DFT results

DFT (r2SCAN) predicts that Sr₂AuP (R3m, #160) has a B0 of 33 GPa. r2SCANh predicts that AlIn2Ga3PAs5 (R3) has a calculated energy band gap of 1.03 eV. DFT-PBEsol gives C substituting for B in BaIr2B2 (I4/mmm) (1 in 10) a DOS within ~0.4 eV of EF of 0.292 states/eV per atom. GAM gives Zr₆CO (R32, #155) a DOS within ~0.4 eV of EF of 0.747 states/eV per atom. EAM (force field) predicts that NiCu₅Al₆ (Cmmm, #65) (remark: doubtful: it relaxed to a cell whose proportions differ from the given one's by over 8%; without LO-TO splitting) has a highest-frequency Γ mode without LO–TO splitting of 302 cm⁻¹. DFT-PBEsol predicts that Cs₂ScCoBr₆ (P3̄m1, #164) has an electron band mass of 0.84 mₑ. RS-DDH gives an As_N center in ZnCN₂ (C2, #5) (on 1 of 16 sublattice sites) a calculated largest spacing between adjacent energy levels near the Fermi level of 4.843 eV and a calculated energy separation between the highest filled and lowest empty states of 4.843 eV. Experiment gives undoped ZnCN2 (I-42d) a band gap of 4.32 eV (indirect gap). DFT-PBEsol gives Ga substituting for Al in AlB2P3 (Pmm2) (1 in 8) (remark: doubtful: the cell isn't fully relaxed) a ΔE_sub of 0.10 eV. DFT-PBEsol predicts that Mg₅La₄Y(1 0 1) (P4/mmm, #123) (d_slab = 11.4 Å) has a surface energy σ of 0.97 J m⁻². hybrid DFT (HSE06) predicts that a Hg_Al center (site 1 of 3) in ordered Sc₀.₅Al₀.₅N (P2/m, #10) (on 1 of 8 sublattice sites) has a calculated largest spacing between adjacent energy levels near the Fermi level of 1.595 eV and a calculated energy separation between the highest filled and lowest empty states of 0.000 eV. DFT-PBEsol predicts that SrCoSeO₆(112̄0) (P312, #149) (d_slab = 4.9 Å) has a magnetic moment per atom of 0.33 μB per atom. SevenNet-l3i5 (machine-learned potential) predicts that Ag₃Sn₄(0 0 1) (C2/m, #12) (d_slab = 5.5 Å) has a surface energy σ of 0.41 J m⁻². MACE-MPA-0 (machine-learned potential) gives La₂Pd₆P (R3̄m, #166) a c44 of 26.70 GPa, a Hill-averaged Poisson ratio of 0.384, a longitudinal acoustic velocity (polycrystalline average) of 4.030 km s⁻¹, an aggregate shear-wave velocity VS of 1.750 km s⁻¹ and a Debye temperature derived from elastic moduli of 221.3 K. v2-sregTM gives Ti₂ZnO (Cmcm, #63) a DOS within ~0.2 eV of EF of 0.706 states/eV per atom. DFT-PBEsol predicts that a neutral v_O center (site 2 of 3) in KH₃Cu₂P₂O₈F₂ (C2/m, #12) (36-atom host supercell) has a net spin magnetic moment per cell of 4 μB and a maximum atom-resolved spin moment of 0.655 μB. DFT-PBEsol gives PbSn₃TeSe₃ (Amm2, #38) (remark: doubtful: differences from other cells or methods may come from unequal k-meshes, smearings or other settings) a modulus of rigidity (Hill average) of 25.42 GPa, a VRH Young's modulus of 63.93 GPa and a highest zone-center phonon frequency of the computed cell of 137.9 cm⁻¹.